DFT results

## PdCoSi2 [No. 4], -1.6% (001) biaxial strain
GGA-PBE results
calculated energy gap: 0.00 eV

## AlGaSc2O6 [No. 146], +3% (0001) biaxial strain
GW (G0W0 from PBE) results
calculated energy gap: 6.08 eV

## NbTaRb2O6 [No. 123], fixed K2TaNbO6 cell
HSE06@PBE results
calculated energy gap: 3.49 eV

## MnSr2O3Cl [No. 129], in the ferromagnetic phase
LDA results
calculated energy gap: 0.00 eV

## Hf2PbSrO6 [No. 225], fixed SrCaHf2O6 cell
GGA-PBE results
calculated energy gap: 3.22 eV

## HfZrS2Se2, sheet, +1.5% biaxial strain in its plane
PBE0@PBE results
calculated energy gap: 2.46 eV

## CuPt-ordered GaP0.5As0.5, uniaxially strained by +0.5% along [11-20]
HSE06@PBE results
calculated energy gap: 1.47 eV
expt.: unstrained GaP0.5As0.5 (alloy, F-43m): band gap 2.0 eV (300 K)

## ordered SnS1.5Se0.5 [No. 156]
r2SCAN+D3(BJ) results
calculated energy gap: 1.19 eV

## cristobalite-type germanium dioxide [No. 92], +2.4% (001) biaxial strain
HSE06@PBE results
calculated energy gap: 5.27 eV
expt.: unstrained GeO2 (rutile, P42/mnm): band gap 4.68 eV (10 K, optical absorption)

## RuZrPb2O6 [No. 160], fixed Pb2ZrSnO6 cell
GGA-PBE results
calculated energy gap: 0.00 eV

## PbGeSiN4 [I212121], on the lattice of SnGeSiN4
HSE06@PBE results
calculated energy gap: 2.04 eV

## AlGa2In3Sb6 [No. 8], -1.5% (001) biaxial strain
WC results
calculated energy gap: 0.00 eV

## BaSnN2C2S2Cl2 [Pm]
HSE06@PBE results
calculated energy gap: 3.39 eV

## ScB5N6 [No. 187], fixed AlB5N6 cell
GGA-PBE results
calculated energy gap: 0.00 eV

## Sn3MgO4 [No. 8], uniaxially strained by +1.2% along [001]
PBE0@PBE results
calculated energy gap: 2.54 eV

## Be3HgS2Se2 [No. 25], -1% (010) biaxial strain
HSE06@PBE results
calculated energy gap: 2.35 eV

## SiGa [F-43m]
r2SCAN+rVV10 results
calculated energy gap: 0.00 eV

## titanium orthosilicate [No. 13], under 8 GPa
SCAN results
calculated energy gap: 2.99 eV

## Li3SbTe4 [No. 121]
HSE06@PBE results
calculated energy gap: 1.31 eV

## α-Mg3Bi2 [P-3m1]
WC results
calculated energy gap: 0.00 eV
expt.: Mg3Bi2 (amorphous): optical gap 0.42 eV (film, annealed at 200 K, 40.4 at.% Bi, optical absorption)

## layered α-lithium aluminate, +0.75% (0001) biaxial strain
PBE+D4 results
calculated energy gap: 6.19 eV

## HfZrO4 [P-4m2], +1.5% biaxial strain in the (001) plane
GW (G0W0 from LDA) results
calculated energy gap: 5.78 eV

## KTaO3 [Amm2]
WC results
calculated energy gap: 2.13 eV
expt.: KTaO3 (Pm-3m): band gap 3.6 eV (powder, diffuse reflectance absorption spectroscopy)

## Nb2Si3C5 [No. 160], ε = +2% along [0001], all other strain components zero
GGA-PBE results
calculated energy gap: 0.00 eV

## GeBi2S2Te2 [I-4m2]
SCAN results
calculated energy gap: 0.00 eV

## Au2In [P63/mmc], on the lattice of Cu2In
GGA-PBEsol results
calculated energy gap: 0.00 eV

## hexagonal lithium potassium sulfate
HSE06@PBE results
calculated energy gap: 7.10 eV

## lead zirconate [No. 38], under 1.5 GPa
HSE03 results
calculated energy gap: 3.46 eV

## InScF6 [P-3m1], on the lattice of YScF6
GGA-PBEsol results
calculated energy gap: 3.22 eV

## NbSi7C8 [No. 160]
GFN1-xTB (tight binding) results
calculated energy gap: 0.00 eV

## TiAl2SrO6 [No. 155]
HSEsol results
calculated energy gap: 3.02 eV

## cubic perovskite rubidium cadmium fluoride
HSEsol results
calculated energy gap: 5.05 eV